[DD-r2SCANH] CaSrRb2P2 (space group P-4m2): theoretical band-gap energy = 2.53 eV
[HISS] MgHfZrIn (space group Pmma), 1 + 1 superlattice: theoretical band-gap energy = 0.00 eV
[mBJ] CdSiP2 chalcopyrite: theoretical band-gap energy = 2.09 eV; vs experiment: band gap 2.21 eV (chalcopyrite)
[HSE06] WPtSe4 (space group R-3m), SL with (m, n) = (1, 1): theoretical band-gap energy = 0.00 eV
[r2SCAN] CoRhWMo (space group Pmmm), SL with (m, n) = (2, 2): theoretical band-gap energy = 0.00 eV
[HISS] SnZnS2, sheet, two layers, turned 180°, S over S: theoretical band-gap energy = 0.00 eV
[r2SCAN] Ti3Zr3CN2 (space group P-31m), SL with (m, n) = (2, 2): theoretical band-gap energy = 0.00 eV
[HSE06] Ir2Co3Ni3 (space group Pmn21), 2 + 2 superlattice: theoretical band-gap energy = 0.00 eV
[WC] HfRb2F4Br2 (space group C2/m): theoretical band-gap energy = 4.98 eV
[MS-B86bl] SnMgSbAs (space group Cc): theoretical band-gap energy = 0.60 eV
[HSE12] NiPt4Fe3 (space group I4/mmm): theoretical band-gap energy = 0.00 eV
[r2SCAN+D3(BJ)] WTaS4 (space group R3m), SL with (m, n) = (2, 2): theoretical band-gap energy = 0.00 eV
[r2SCAN] MgCaPN3 (space group Cm), SL with (m, n) = (2, 2): theoretical band-gap energy = 3.22 eV
[PBEsol] Ru2SiGe (space group R-3m), SL with (m, n) = (2, 2): theoretical band-gap energy = 0.00 eV; vs experiment: RuSi0.5Ge0.5 (alloy, P213): band gap 0.2 eV (electrical transport)
[evGW@r2SCAN] InScN2 (space group P-421m), SL with (m, n) = (2, 2): theoretical band-gap energy = 2.57 eV
[CAM-B3LYP] BiLaLi2Se4 (space group P2/m): theoretical band-gap energy = 4.39 eV